Calculated properties

YSc₂AlN₄ [No. 10]
functional: r2SCAN meta-GGA
computed largest energy gap near the Fermi level: 0.691 eV
computed energy separation between the highest filled and lowest empty states: 0.691 eV

CaMg3H8 [Immm], Ga substituting for Mg (site 1 of 2), 1 in 6
functional: HSE06 hybrid DFT
remark: doubtful
computed largest energy gap near the Fermi level: 2.812 eV
total spin moment m_s of the cell: 0.250 μ_B
highest spin moment of any atom: 0.033 μ_B

Sr₂NCl (strontium nitride chloride) [No. 166]
functional: DFT (PBEsol)
computed largest energy gap near the Fermi level: 1.814 eV
computed energy separation between the highest filled and lowest empty states: 1.814 eV

ordered Hf₀.₂₅Ti₀.₇₅O₂ [No. 21], neutral xenon at an interstitial site, supercell size: 36 atoms
functional: HSEsol
computed largest energy gap near the Fermi level: 3.687 eV
computed energy separation between the highest filled and lowest empty states: 3.687 eV

ordered MgGa₀.₅Al₁.₅O₄ [No. 166], neutral gallium antisite on the magnesium site, supercell size: 28 atoms
functional: HSE03
remark: doubtful: the moment doesn't fit the electron count, so bands are partly filled on this k-mesh
computed largest energy gap near the Fermi level: 4.651 eV
computed energy separation between the highest filled and lowest empty states: 0.000 eV
total spin moment m_s of the cell: 0.778 μ_B
highest spin moment of any atom: 0.111 μ_B

In₂PO₅ [No. 2], arsenic on the oxygen site (site 1 of 5), sublattice concentration 1/20
functional: PBE0@PBE
remark: doubtful
computed largest energy gap near the Fermi level: 1.479 eV

ordered Mg₀.₂Cd₀.₈S₀.₂Se₀.₈ [No. 44], arsenic on the selenium site (site 2 of 4), 12.5% As-doped
functional: WC
computed largest energy gap near the Fermi level: 0.592 eV
computed energy separation between the highest filled and lowest empty states: 0.000 eV

GeSe₂ (germanium diselenide) [No. 43]
functional: DFT (PBE)
computed largest energy gap near the Fermi level: 1.476 eV
computed energy separation between the highest filled and lowest empty states: 1.476 eV
experiment: GeSe2 (amorphous): optical gap = 2.24 eV (298 K, approximate)

Al3PAs2 [P3m1], neutral Al vacancy (next to 3 As and 1 P), 24-atom cell
functional: AM05
computed largest energy gap near the Fermi level: 1.022 eV
computed energy separation between the highest filled and lowest empty states: 0.000 eV

MnSb₂F₁₂, tin on the antimony site in a sheet, 16.7% Sn-doped
functional: DFT (PBEsol)
computed largest energy gap near the Fermi level: 1.896 eV
computed energy separation between the highest filled and lowest empty states: 0.087 eV

Li₂TaPO₆ [No. 146], neutral vacancy on the oxygen sublattice (next to 1 P), supercell size: 40 atoms
functional: HSE06@PBE
computed largest energy gap near the Fermi level: 3.939 eV
computed energy separation between the highest filled and lowest empty states: 3.939 eV

Mo2SeS3, sheet
functional: HSE06 hybrid DFT
computed largest energy gap near the Fermi level: 2.240 eV
computed energy separation between the highest filled and lowest empty states: 2.240 eV

GeSi₂N₄ [No. 6], sulfur on the nitrogen site (site 6 of 8), sublattice concentration 1/16
functional: HSE06 hybrid DFT
computed largest energy gap near the Fermi level: 1.653 eV
computed energy separation between the highest filled and lowest empty states: 1.114 eV
total spin moment m_s of the cell: 0.998 μ_B
highest spin moment of any atom: 0.235 μ_B

SiC [Imm2], under -3% of biaxial strain in the (110) plane
functional: WC
computed largest energy gap near the Fermi level: 0.805 eV
computed energy separation between the highest filled and lowest empty states: 0.805 eV
experiment: unstrained SiC (4H, P63mc): band gap = 3.23 eV (300 K)

Cs₂PdCl₄ (cesium tetrachloropalladate(II)) [No. 123]
functional: BLYP
computed largest energy gap near the Fermi level: 2.586 eV
computed energy separation between the highest filled and lowest empty states: 1.707 eV

ordered In₀.₅Al₀.₅N [No. 160], carbon on the nitrogen site (next to 1 Al and 3 In), sublattice concentration 1/14
functional: PBE0
computed largest energy gap near the Fermi level: 1.143 eV
computed energy separation between the highest filled and lowest empty states: 0.000 eV
total spin moment m_s of the cell: 1 μ_B
highest spin moment of any atom: 0.266 μ_B
experiment: In0.5Al0.5N (alloy, wurtzite, P63mc): optical gap = 2.56 eV (film, sputtered on sapphire, degenerate n-type 10^20-10^21 cm-3, Burstein-Moss shifted)

alpha-gadolinium metaborate, yttrium on the gadolinium site, sublattice concentration 1/4
functional: HSE06 hybrid DFT
computed largest energy gap near the Fermi level: 7.492 eV
computed energy separation between the highest filled and lowest empty states: 7.492 eV
total spin moment m_s of the cell: 21 μ_B
highest spin moment of any atom: 6.848 μ_B

In₂Ga₄SeS₅, neutral vacancy on the gallium sublattice (site 3 of 4) in a sheet, supercell size: 36 atoms
functional: r2SCAN+D3(BJ)-ATM
computed largest energy gap near the Fermi level: 1.527 eV
computed energy separation between the highest filled and lowest empty states: 0.000 eV

Na2Zn2O3 [P43212], N substituting for O (4-fold site), 1 in 12
functional: PBEsol+D3(BJ)
remark: doubtful
computed largest energy gap near the Fermi level: 0.625 eV

wurtzite CdTe [P63mc], neutral Te interstitial, 36-atom cell
functional: DFT (PBE)
computed largest energy gap near the Fermi level: 0.405 eV
computed energy separation between the highest filled and lowest empty states: 0.405 eV
experiment: CdTe (P63mc): band gap = 1.47 eV (film, UV-Vis absorption)

ordered Ga₀.₇₅Al₀.₂₅N [No. 215], neutral vacancy on the aluminum sublattice, supercell size: 32 atoms
functional: WC
computed largest energy gap near the Fermi level: 1.686 eV
computed energy separation between the highest filled and lowest empty states: 0.451 eV
experiment: Ga0.75Al0.25N (alloy, P63mc): band gap = 3.95 eV (film, 106 nm, 300 K, spectroscopic ellipsometry)

ScAl₂N₃ [No. 164], neutral hydrogen at an interstitial site, supercell size: 36 atoms
functional: r2SCAN0
remark: doubtful
computed largest energy gap near the Fermi level: 1.770 eV
total spin moment m_s of the cell: 1 μ_B

YSc5GaN7 [Cm]
functional: r2SCAN meta-GGA
computed largest energy gap near the Fermi level: 0.691 eV
computed energy separation between the highest filled and lowest empty states: 0.691 eV

Ga₃Al₄As₇ [No. 8]
functional: DFT (PBEsol)
computed largest energy gap near the Fermi level: 0.686 eV
computed energy separation between the highest filled and lowest empty states: 0.686 eV